At the PBEsol level, LuC2 (C2/m) shows a bulk modulus of 128 GPa. According to BEEF-vdW, BeCN2 (I-42d) has a bulk modulus of 102 GPa. At the PET-OMat-S (machine-learned potential) level, Ba2Mg6Si2Ge (Ima2) shows a bulk modulus of 40 GPa. According to r2SCAN, SnO2 (Pbca) has a bulk modulus of 182 GPa. Experiment gives SnO2 (P42/mnm) a bulk modulus of 203 GPa (polycrystal, ultrasonic). According to PET-OMat-S (machine-learned potential), SmRhP (I41md) has a bulk modulus of 128 GPa. At the PET-OMat-S (machine-learned potential) level, Lu4InGaN2 (P-6m2) shows a bulk modulus of 93 GPa. According to HSE06, RhInCu2 (Pmm2) has a bulk modulus of 128 GPa. At the GAM level, Sc4GeTe3 (Pm-3m) shows a bulk modulus of 57 GPa. According to HSE06+D3, Ca2PbBr6 (P-31m) has a bulk modulus of 12 GPa. At the MACE-MPA-0 (machine-learned potential) level, Y3NiZn2Al3 (P-62m) shows a bulk modulus of 68 GPa. According to HSE06, NaLiNb2S4 (P-3m1) has a bulk modulus of 87 GPa. According to optPBE-vdW, Ca3YNP2 (Immm) has a bulk modulus of 69 GPa. According to MACE-MPA-0 (machine-learned potential), CdHg2ZnTe4 (R3m) has a bulk modulus of 36 GPa. According to HSE06, Ta4W5 (P-3m1) has a bulk modulus of 266 GPa. At the PET-OMat-S (machine-learned potential) level, PbCa3S4 (Cmmm) shows a bulk modulus of 55 GPa. According to MACE-MPA-0 (machine-learned potential), Pd2Cu3In2 (C2/m) has a bulk modulus of 111 GPa. According to PBEsol, Au4Zn2Al (I4/mmm) has a bulk modulus of 129 GPa. According to PBEsol, Nb3Co4Ge4 (Immm) (on the lattice of Hf3Co4Ge4) has a bulk modulus of 167 GPa. According to PBEsol, HgMgSeTe (Pmn21) has a bulk modulus of 43 GPa. According to PET-OMAD-S (machine-learned potential), TiRh4Al5 (P4/mmm) has a bulk modulus of 164 GPa. According to PBEsol, Pd4NiCuSn2 (Pmmm) has a bulk modulus of 173 GPa. At the PBEsol level, Mo3Co3Ru2 (Pmm2) shows a bulk modulus of 256 GPa. According to PET-MAD-S 1.6 (machine-learned potential), Nb6C3N (R3) has a bulk modulus of 225 GPa. At the PET-OMat-S (machine-learned potential) level, Cd6S5Se (P31m) shows a bulk modulus of 51 GPa. At the optPBE-vdW level, Hg2BeSTe2 (I-4m2) shows a bulk modulus of 44 GPa. According to PBEsol, ST12 germanium has a bulk modulus of 60 GPa. In experiments on Ge (P43212), the bulk modulus is 76 GPa (Ge-III, st12, pressure derivative fixed at 5, compression). At the PET-MAD-S 1.6 (machine-learned potential) level, Cu3Sc3SiSe8 (P-4) shows a bulk modulus of 49 GPa. At the MACE-MPA-0 (machine-learned potential) level, CoPdNi (Imm2) shows a bulk modulus of 181 GPa. At the r2SCAN level, Lu4SbSe3 (I4/mmm) shows a bulk modulus of 84 GPa. According to Stillinger-Weber (force field), CdZn4S2Se3 (R3m) has a bulk modulus of 71 GPa. At the MACE-MPA-0 (machine-learned potential) level, La2RhCd4Ge2 (I4/mmm) shows a bulk modulus of 52 GPa. At the PET-OMAD-S (machine-learned potential) level, Li4B4TeSSe6 (P1) shows a bulk modulus of 53 GPa.